C5H8S2 (P21/c): calculated and measured properties

Volume: calculated: r2SCAN+rVV10 9.65 Å³/atom; r2SCAN+D4 9.83 Å³/atom | lab: 10.20 Å³/atom (173 K, diffraction)